First-principles data

tetragonal Ba$_{2}$HgWO$_{6}$ [I4/m] by HSEsol → formation energy -2.3 eV per atom
rhombohedral TiTa$_{2}$N$_{2}$ [R-3m] by r2SCAN → formation energy -1.3 eV per atom
triclinic Fe$_{2}$CrTcO$_{6}$ [P1] by r2SCAN+U → formation energy -1.8 eV per atom
tetragonal FeTlAs [P4/nmm] by r2SCAN+rVV10 → formation energy -0.1 eV per atom
orthorhombic RbMn$_{4}$AsSe$_{3}$ [Cmcm] by r2SCAN+rVV10 → formation energy -0.9 eV per atom
monoclinic SnIr$_{2}$S$_{3}$ [P2$_{1}$] by r2SCAN+rVV10 → formation energy -0.4 eV per atom
orthorhombic NaMnFeF$_{7}$ [Imma] by r2SCAN+U → formation energy -2.8 eV per atom
trigonal potassium germanium fluoride by HSE06 → formation energy -2.9 eV per atom; vs experiment: formation enthalpy -2603 kJ/mol (298 K)
rhombohedral Rb$_{2}$CuInCl$_{6}$ [R-3m] by r2SCAN+rVV10 → formation energy -1.7 eV per atom
orthorhombic KU$_{2}$Se$_{6}$ [Immm] by r2SCAN+rVV10 → formation energy -1.4 eV per atom
orthorhombic nickel tungsten oxide [Cmcm] by r2SCAN+U → formation energy -1.9 eV per atom; vs experiment: NiWO4 (P2/c): formation enthalpy -1130 kJ/mol (298 K, Kubaschewski's thermochemical tables)
tetragonal La$_{3}$Nb$_{2}$N$_{6}$ [I4/mmm] by r2SCAN → formation energy -1.6 eV per atom